First-principles data

formula & space group & system & method & remark & result & lab value \\
\hline
YMo₂Al₄ & I4/mmm & - & HSE12s & - & D(E) averaged from about 0.2 eV below to about 0.2 eV above EF 0.350 states/eV per atom & - \\
Sc2MgSe4 & R3m & - & DFT-HSE06 & - & calculated smallest direct gap 2.348 eV & Sc2MgSe4 (Fd-3m): band gap 2.3 eV (powder, optical absorption) \\
SrAu₂Al & R3̄m & - & PET-MAD-S 1.6 (machine-learned potential) & - & lowest optical-branch frequency at the BZ center (negative for an imaginary mode) 84.48 cm⁻¹ & - \\
MgScZr & P4/nmm & - & DFT-PBEsol & - & E_f -0.04 eV atom⁻¹ & - \\
Pt₅Ag & P4/mmm & - & vdW-DF-C09 & - & E_f 0.01 eV atom⁻¹ & - \\
ordered Sc₀.₅In₀.₅N & R3m & - & DFT-PBEsol & without LO-TO splitting & top zone-centre optical mode 587 cm⁻¹ & - \\
ordered Hf₀.₅Ti₀.₅PdW & Imm2 & - & DFT-PBEsol & - & D(E) averaged from about 0.2 eV below to about 0.2 eV above EF 1.041 states/eV per atom & - \\
YZn3Co2 & Cmmm & - & PET-OMat-S (machine-learned potential) & - & E_f -0.21 eV atom⁻¹ & - \\
MgCdB4 & Pmmm & - & vdW-DF-cx & doubtful: it includes the strain energy of another functional's geometry & excess enthalpy over a mechanical mixture of P6/mmm MgB₂ and P6/mmm CdB₂ 9.888 meV per atom & - \\
KGaF4 & P4/mmm & - & DD-RSH-CAM & - & calculated smallest direct gap 12.72 eV & - \\
Cd₆S₅Te & P3m1 & - & DFT-PBEsol & without LO-TO splitting & top zone-centre optical mode 292 cm⁻¹ & - \\
YCu3AgZn2 & Fmm2 & - & PET-OMat-S (machine-learned potential) & - & G_VRH 28.63 GPa; Young's modulus E in the Hill approximation 78.16 GPa; highest zone-center phonon frequency of the computed cell 246.7 cm⁻¹; excess enthalpy over a mechanical mixture of I4/mmm YCu₄Zn₂ and I4/mmm YAg₄Zn₂ 21.40 meV per atom; Poisson's ratio (Voigt–Reuss–Hill average) 0.365; aggregate compressional wave velocity VP 4.159 km s⁻¹ & - \\
PbMnF₆ & R3̄ & in the PbReF₆ lattice & BEEF-vdW & - & highest spin moment of any atom 2.737 μB & - \\
Ga3Al3P2Sb4 & P3m1 & - & DFT-HSE06 & - & calculated band gap Eg 0.00 eV & - \\
IrNiCu & I4mm & in the CoNiCu lattice & DFT-PBEsol & - & D(E) averaged from about 0.2 eV below to about 0.2 eV above EF 1.086 states/eV per atom; avg. Fermi velocity vF 3.033 10⁵ m/s & - \\
VCu₃ & I4/mmm & in the VNi₃ lattice & MACE-MPA-0 (machine-learned potential) & without LO-TO splitting & top zone-centre optical mode 279 cm⁻¹ & - \\